Calculated properties

crystal & symmetry & case & theory & result & experiment \\
\hline
Sr2ZrNbO6 & P4/mmm & at 6 GPa & GGA-PBE & cell length a 4.070 Å; c-axis lattice parameter 8.146 Å; density 5.604 g/cm3; average distance from each atom to its closest neighbor 2.189 Å; minimum first-shell distance around Sr 2.865 Å; longest Sr–neighbour distance in the first coordination sphere 2.893 Å & - \\
Pb3ZrTi2O9 & Cmmm, orthorhombic & at 1.5 GPa & r²SCAN & cell length a 5.663 Å; lattice parameter b 16.97 Å; c-axis lattice parameter 4.026 Å; density 8.176 g/cm3; average distance from each atom to its closest neighbor 2.092 Å; minimum first-shell distance around Pb 2.528 Å & - \\
VRuS4 & P2_1/c, monoclinic & at 5 GPa & GGA-PBE & cell length a 5.700 Å; lattice parameter b 5.683 Å; c-axis lattice parameter 5.686 Å; density 5.053 g/cm3; average distance from each atom to its closest neighbor 2.250 Å & - \\
SnGe2N4 & Imma, orthorhombic & -0.75% biaxial strain in the (001) plane & GGA-PBE & cell length a 6.026 Å; lattice parameter b 6.071 Å; c-axis lattice parameter 8.646 Å; density 6.720 g/cm3; average distance from each atom to its closest neighbor 1.977 Å; minimum first-shell distance around Sn 2.136 Å & - \\
WTi2 & I4/mmm, tetragonal & - & GGA-PBEsol & cell length a 3.191 Å; c-axis lattice parameter 9.440 Å; density 9.657 g/cm3; average distance from each atom to its closest neighbor 2.688 Å; minimum first-shell distance around W 2.688 Å; longest W–neighbour distance in the first coordination sphere 2.688 Å & - \\
In6Se7 & P2_1/m, monoclinic & +0.8% biaxial strain in the (001) plane & r²SCAN & cell length a 9.605 Å; lattice parameter b 4.129 Å; c-axis lattice parameter 17.77 Å; density 5.964 g/cm3; average distance from each atom to its closest neighbor 2.727 Å; minimum first-shell distance around In 2.651 Å & In6Se7 (P21/m): a = 9.433, b = 4.068 Å (300 K, powder X-ray diffraction, on the paper's own axes) \\
WMo3Te8 & Pm, monoclinic & - & PBE+D3(BJ) & cell length a 6.309 Å; lattice parameter b 3.469 Å; c-axis lattice parameter 13.28 Å; density 8.550 g/cm3; average distance from each atom to its closest neighbor 2.728 Å; lattice angle β of the conventional cell 94.16 degrees & - \\
W4Se3Te5 & Pm, monoclinic & +1% biaxial strain in the (001) plane & r2SCAN+D3(BJ) & cell length a 6.188 Å; lattice parameter b 3.459 Å; c-axis lattice parameter 13.68 Å; density 9.134 g/cm3; average distance from each atom to its closest neighbor 2.659 Å; minimum first-shell distance around W 2.532 Å & - \\